formula; symmetry; system; theory; remark; result; experiment
1T-HfS2; P-3m1; sheet, 2 layers; optB88-vdW; -; E_vac − E_CBM 5.39 eV; -
trigonal copper(I) iodide (CuI); P3m1, trigonal; nanosheet, 3 layers; PBE+D3(BJ); -; IP 4.73 eV; CuI (F-43m): ionisation energy = 6 eV (photoemission threshold)
InAl3As4; I4/mmm; -; PBEsol; -; "unit cell dimension a 5.371 angstrom; lattice parameter c 10.74 angstrom"; -
tetragonal Co₃Pt₂Ni₃; P-4m2, tetragonal; Cu_Ni (next to 4 Co, 4 Ni and 4 Pt), under +0.8% of biaxial strain in the (001) plane, 8.33% Cu; PBE; -; "density of states within about 0.4 eV of the Fermi energy 1.151 states/eV per atom; spin polarization P close to the Fermi level -57.37 %; total spin magnetic moment of the cell 31.41 μB; max. atomic spin moment ms 1.774 μB"; -
GaAlAs2; Pmn21; (100) surface, 8.1 Å film; PBE; -; E_surf 0.55 J/m²; -
stishovite (silica); P4₂/mnm, tetragonal; (100) face, 8.4 Å film; SevenNet-0 (machine-learned potential); -; E_surf 1.07 J/m²; SiO2 (amorphous): mean surface energy = 0.26 J/m² (siloxane (Si-O-Si) surface)
trigonal Pd₆GeSi₂; P3, trigonal; Bi_Si (site 1 of 2), 1 in 6; PET-OMat-S (machine-learned potential); -; energy of substitution 1.75 eV; -
rhombohedral zinc germanium nitride (ZnGeN₂); R3m, rhombohedral; (11-20) face, 8.1 Å film; PBEsol; doubtful: it includes the strain energy of another functional's geometry; E_surf 1.32 J/m²; -
molybdenum (Mo); -; (001) face, 6.3 Å film; PBEsol; -; "mean nearest-neighbour distance 2.587 angstrom; geometric slab thickness excluding atomic radii 4.373 angstrom; smallest interatomic separation 2.587 angstrom"; -
monoclinic SnGeSi₆O₁₆; C2, monoclinic; -; HSE06@PBE; -; calculated band-gap energy 5.98 eV; -
rhombohedral PbSnSTe; R3m, rhombohedral; -; PBEsol; -; formation energy -0.40 eV per atom; -
NiCu₆; -; (001) surface slab, about 8 Å thick ({311} on the underlying cubic axes), with Au for the outermost Cu; LDA; -; density of states within about 0.2 eV of the Fermi energy 0.387 states/eV per atom; -
monoclinic PbSi₅GeC₅; Cm, monoclinic; -; LDA; doubtful: it includes the strain energy of another functional's geometry; formation energy referenced to the Cm phases of PbSi₅Ge₆ and PbSi₅C₆ 271.2 meV/atom; -
trigonal MgCd₂Zn₃O₆; P3m1, trigonal; Al_Cd (site 2 of 2), 1 in 6; PBE; -; "unit cell dimension a 3.382 angstrom; lattice parameter c 16.34 angstrom; mean dopant-site bond length (CN = 4) 1.795 angstrom; atomic volume change ΔΩ/Ω0 -2.397 %"; -
WMo; -; (001) surface slab, about 9 Å thick ({110} on the underlying cubic axes); PBE; -; density of states within about 0.2 eV of the Fermi energy 0.831 states/eV per atom; -
tetragonal LaCeO₂Te; I4mm, tetragonal; (100) face, 4.1 Å film; MACE-MPA-0 (machine-learned potential); -; E_surf 0.59 J/m²; -
monoclinic LaYNb₂O₈; C2, monoclinic; neutral Va_Nb (site 1 of 2), 24-atom cell; PBE; -; "average outward relaxation of the first-neighbor shell around the defect 0.382 angstrom; greatest distance moved by any host atom 0.596 angstrom"; -
monoclinic In₃GaSe₃S; Cm, monoclinic; -; SevenNet-l3i5+D3(BJ) (machine-learned potential); -; formation energy -0.52 eV per atom; -
Ga4Se3S; Cm; sheet, 4 layers; r2SCAN+D3(BJ); doubtful; IP 5.40 eV; -
orthorhombic InAl₂P₂As; Imm2, orthorhombic; (100) face, 4.0 Å film; PBEsol; -; calculated minimum direct band gap 1.958 eV; -
trigonal MgZnO₂; P3m1, trigonal; Cu_Mg, 1 in 9; r2SCAN0; doubtful; calculated largest energy gap near the Fermi level 4.439 eV; MgZnO2 (alloy, P63mc): band gap = 4.5 eV (film)
CuPt-ordered InAlP2; R3m; (11-20) surface, 8.0 Å film; PBEsol; -; E_surf 0.78 J/m²; -
SnGeSe2; Pmc21; sheet, 3 layers; rev-vdW-DF2; -; calculated band-gap energy 0.46 eV; -
L12 PtNi₃; -; -; PBEsol; -; "unit cell dimension a 3.599 angstrom; density 13.22 g/cm3; mean nearest-neighbour distance 2.545 angstrom; smallest interatomic separation 2.545 angstrom"; a = 3.67 Å (cP4)
VOCl; Pmmn; Se substituting for Cl, under +1.5% of biaxial strain in the (001) plane, 25% Se; LDA+U; -; total spin magnetic moment of the cell 7 μB; -
SnSiC2; R3m; -; PBE; -; average volume per atom 13.4 Å3/atom; -
hexagonal tantalum disilicide; -; (0001) face, 13.1 Å film; vdW-DF-cx; doubtful: it includes the strain energy of another functional's geometry; E_surf 2.75 J/m²; -
rhombohedral antimony; -; Bi_Sb, 1 in 32; rev-vdW-DF2; doubtful: it includes the strain energy of another functional's geometry; energy of substitution 0.02 eV; -
cubic In₃GaP₄; P-43m, cubic; Zn_Ga, 1 in 4; MACE-MPA-0+D3(BJ) (machine-learned potential); -; energy of substitution 0.30 eV; -
Mn5Fe3; I4/mmm; neutral Fe vacancy (next to 2 Fe and 10 Mn), 32-atom cell, Mn-rich; MACE-MPA-0 (machine-learned potential); -; formation enthalpy 2.20 eV; -
trigonal potassium aluminum molybdate (KAlMo₂O₈); P-3m1, trigonal; (10-10) face, 4.9 Å film; r²SCAN; doubtful: it includes the strain energy of another functional's geometry; E_surf 2.16 J/m²; -
monoclinic GaAlO₃; C2/m, monoclinic; (100) face, 5.8 Å film; PBE+D3; -; IP 6.88 eV; -